Within PBEsol, CuRh3 (Pm-3m) is found to have a polycrystalline transverse sound velocity of 3.035 km/s and a Debye temperature from elastic constants of 428.8 K. AgNaCl₂ (P4/mmm) was studied in PBEsol, where its polycrystalline transverse sound velocity equals 1.810 km/s and its Debye temperature from elastic constants equals 220.5 K. Within PET-OMAD-S (machine-learned potential), Ba4TeS3 (Pm-3m) is found to have a polycrystalline transverse sound velocity of 2.172 km/s and a Debye temperature from elastic constants of 220.7 K. InGaN2 (P-4m2) (+2% biaxial strain in the (110) plane) was studied in PBEsol, where its polycrystalline transverse sound velocity equals 3.335 km/s and its Debye temperature from elastic constants equals 464.8 K. Within PBEsol, NbTaP₂ (Pc) is found to have a polycrystalline transverse sound velocity of 3.700 km/s and a Debye temperature from elastic constants of 490.8 K. GaBAs2 (R3m) (+0.8% biaxial strain in the (0001) plane) was studied in PBEsol, where its polycrystalline transverse sound velocity equals 3.468 km/s and its Debye temperature from elastic constants equals 433.7 K. Within PET-OMAD-S (machine-learned potential), Cd₃ZnTe₄ (P-43m) is found to have a polycrystalline transverse sound velocity of 1.663 km/s and a Debye temperature from elastic constants of 173.8 K. Within PET-OMAD-S (machine-learned potential), Zn₄Li₄As₃P (P-43m) is found to have a polycrystalline transverse sound velocity of 3.103 km/s and a Debye temperature from elastic constants of 401.1 K. ZnBeSeTe (R3m) (+2% uniaxial strain along [0001]) was studied in PBEsol, where its polycrystalline transverse sound velocity equals 2.566 km/s and its Debye temperature from elastic constants equals 301.4 K. Cd₄SeS₃ (Cm) was studied in PBEsol, where its polycrystalline transverse sound velocity equals 1.802 km/s and its Debye temperature from elastic constants equals 205.2 K. Within PET-OMAD-S (machine-learned potential), La4O4SeS (C2/m) is found to have a polycrystalline transverse sound velocity of 2.522 km/s and a Debye temperature from elastic constants of 310.2 K. K₄IF₃ (Pm-3m) was studied in PBE, where its polycrystalline transverse sound velocity equals 2.031 km/s and its Debye temperature from elastic constants equals 217.0 K. Within PBE, K₄ClF₃ (Pm-3m) is found to have a polycrystalline transverse sound velocity of 2.484 km/s and a Debye temperature from elastic constants of 285.2 K. Within PBEsol, AlScN₂ (P-4m2) (-1% biaxial strain in the (001) plane) is found to have a polycrystalline transverse sound velocity of 4.030 km/s and a Debye temperature from elastic constants of 586.8 K. ZnMg₃Se₄ (P-43m) was studied in PET-OMAD-S (machine-learned potential), where its polycrystalline transverse sound velocity equals 2.035 km/s and its Debye temperature from elastic constants equals 232.6 K. Li₃NaBr₄ (Pm-3m) was studied in PBE, where its polycrystalline transverse sound velocity equals 2.095 km/s and its Debye temperature from elastic constants equals 244.2 K. Al₃PAs₂ (I-4m2) was studied in PBEsol, where its polycrystalline transverse sound velocity equals 3.554 km/s and its Debye temperature from elastic constants equals 419.9 K. HgCdTe₂ (P-4m2) was studied in PET-OMAD-S (machine-learned potential), where its polycrystalline transverse sound velocity equals 1.276 km/s and its Debye temperature from elastic constants equals 131.7 K. ZnBeS₂ (P3m1) (+3% biaxial strain in the (0001) plane) was studied in PBEsol, where its polycrystalline transverse sound velocity equals 3.551 km/s and its Debye temperature from elastic constants equals 453.1 K. Within PBEsol, GaScN₂ (P3m1) (+1% biaxial strain in the (0001) plane) is found to have a polycrystalline transverse sound velocity of 3.521 km/s and a Debye temperature from elastic constants of 502.0 K. When GeTe (R3m) is measured, the hole mass is 0.3 m_e (2e+20 carriers per cm³, density-of-states). When unstrained GeTe (R3m) is measured, the Debye temperature is 166 K (calorimetric, low-temperature limit). When unstrained GeTe (rhombohedral, R3m) is measured, the transverse speed of sound is 1.959 km/s (ceramic, 300 K, ultrasonic flaw detector). α-GeTe (-1.6% biaxial strain in the (0001) plane) was studied in PBEsol, where its polycrystalline transverse sound velocity equals 2.362 km/s, its Debye temperature from elastic constants equals 262.6 K and its reciprocal of the direction-averaged inverse hole effective mass equals 0.232 m_0. Within PBEsol, K₃RbF₄ (Pm-3m) is found to have a polycrystalline transverse sound velocity of 2.400 km/s and a Debye temperature from elastic constants of 295.6 K. Within PBEsol, AlIn₂Sb₃ (Imm2) is found to have a polycrystalline transverse sound velocity of 2.107 km/s and a Debye temperature from elastic constants of 218.6 K. ZnK₄AsP (R3m) was studied in PBE+D3, where its polycrystalline transverse sound velocity equals 1.858 km/s and its Debye temperature from elastic constants equals 189.0 K.